Simulation summary

Within PBE+U, CoCrO(PO4) (C2/c) is found to have a ρ_calc of 4.12 g cm⁻³.
Within DFT-r2SCAN, KMo2OF5 (#23) is found to have a formation enthalpy of -2.47 eV atom⁻¹.
Measurements on Al2Te3 (phase not stated) find a formation enthalpy of -78 kcal/mol (298 K, combustion microbomb calorimetry). Al2Te3 (#9) was studied in DFT-HSE06, where its formation enthalpy equals -0.57 eV atom⁻¹.
Within DFT-r2SCAN, BaMg(OH)4 (P4/nmm) is found to have a formation enthalpy of -1.73 eV atom⁻¹.
GeSiC2 (#122) was studied in HSEsol, where its formation enthalpy equals 0.02 eV atom⁻¹.
Within r²SCAN+rVV10, CaMgS2 (#166) is found to have a volume per atom of 20.1 Å³/atom.
GdAg2Zn (#225) was studied in DFT-r2SCAN, where its ρ_calc equals 9.10 g cm⁻³, its atomization energy per atom equals 2.98 eV atom⁻¹ and its density of states at the Fermi level equals 0.56 per eV per atom.
Within DFT-r2SCAN, RbKNa4As2 (#166) is found to have a magnetic moment of 0.00 Bohr magnetons per atom.
Within r²SCAN+rVV10, GeBr2 (#164) is found to have a formation enthalpy of -0.55 eV atom⁻¹.
Within r²SCAN, harmonic, LiPtAl2 (Fm-3m) is found to have a lowest zone-center optical phonon frequency from r2SCAN (imaginary modes shown as negative) of 196 cm-1, a highest optical phonon frequency at the Gamma point calculated with r2SCAN without LO/TO splitting of 435 cm-1, a lowest cell-doubling phonon frequency (r2SCAN, negative if imaginary) of 80 cm-1, a max. imag. phonon freq. (r2SCAN, listed as negative, 0 if none) of 0 cm-1, a maximum phonon frequency (r2SCAN) of 469 cm-1 and a r²SCAN mean phonon frequency of 260 cm-1.
Within HSE06 with spin-orbit coupling, Li2InGaTe4 (I-4) is found to have a calculated bandgap energy of 2.27 eV.
NaLiGa2Te4 (#38) was studied in HSEsol, where its volume per atom equals 29.6 Å³/atom.
KSbB2O6 (Cc) was studied in DFT-HSE06, where its formation enthalpy equals -2.10 eV atom⁻¹.
Within DFT-r2SCAN, Eu2PBr (#166) is found to have a magnetic moment of 3.50 Bohr magnetons per atom.
SrTa2O6 (#60) was studied in DFT-HSE06, where its magnetic moment equals 0.00 Bohr magnetons per atom.
Within a learned potential, which relaxed it where DFT didn't, LiCo5Ga6 (P6/mmm) is found to have a volume from machine-learning force field relaxation without DFT refinement of 13.34 Å³/atom, a formation energy after relaxation with a machine-learned potential only of -0.138 eV atom⁻¹ and a MLIP hull distance at the MLIP-optimized geometry of 198 meV/atom.
Within DFT-HSE06, Bi3IrS3 (#146) is found to have a calculated bandgap energy of 0.26 eV.
SrCoGe (Pnma) was studied in DFT-r2SCAN, where its formation enthalpy equals -0.31 eV atom⁻¹.
Experimentally, Li3AlF6 (C2/c) has a formation enthalpy of -3384 kJ/mol (298 K, NIST-JANAF thermochemical tables). Li3AlF6 (R3) was studied in DFT-r2SCAN, where its formation enthalpy equals -3.47 eV atom⁻¹.
Within r²SCAN+D4, SbBO3 (#7) is found to have a ρ_calc of 4.33 g cm⁻³ and an E_hull (compound itself excluded from the hull) of 72 meV/atom.
Rb3Pt2Sc3S10 (#12) was studied in r²SCAN+rVV10, where its formation enthalpy equals -1.47 eV atom⁻¹.
Within DFT-r2SCAN, ThMn12-type YCo12 is found to have a maximum on-site magnetic moment of 1.97 μB, a Js of 1.55 T, an absolute DOS spin polarization at EF of 63 % and a min(E_non-FM) − EFM of 139 meV per magnetic atom.
Na2SrHgP2 (#26) was studied in r²SCAN+rVV10, where its formation enthalpy equals -0.69 eV atom⁻¹.
Within r²SCAN+rVV10, Ba5Te3F4 (#123) is found to have a volume per atom of 28.3 Å³/atom.
In experiments on Cd3As2 (I41/acd), the optical gap is 0.2 eV (5 K, infrared reflectivity). Within DFT-HSE06, Cd3As2 (#224) is found to have a calculated bandgap energy of 0.00 eV.
AcOF (#166) was studied in DFT-r2SCAN, where its formation enthalpy equals -4.13 eV atom⁻¹.
orthorhombic La2CoO4 was studied in r²SCAN+U, where its calculated Eg (direct) equals 2.51 eV.
Within DFT-HSE06, Cs2CeCl4F2 (#12) is found to have a calculated Eg (direct) of 3.41 eV.
Within r²SCAN+D4, Cl2O3 (P21) is found to have a volume per atom of 18.2 Å³/atom.
Within r²SCAN+rVV10, CrV3O4 (Fmm2) is found to have a ρ_calc of 5.72 g cm⁻³, an E_hull (compound itself excluded from the hull) of 151 meV/atom and an atomization energy per atom of 5.86 eV atom⁻¹.
Experiment gives BaHfN2 (P4/nmm) a smallest direct gap of 2.18 eV (298 K, diffuse reflectance). BaHfN2 (P4/nmm) was studied in DFT-HSE06, where its calculated Eg (direct) equals 2.32 eV.
calcite-type CrBO3 (u: 5.7, j: 0.4, double counting: following, kelvin: 600) was studied in PBEsol+DMFT at 600 K with U = 5.7 eV and J = 0.4 eV, where its DMFT magnetic-ion character of the band-edge states (lesser of the two edge values, 0 if there is no gap or a broad band defines it) equals 87 %.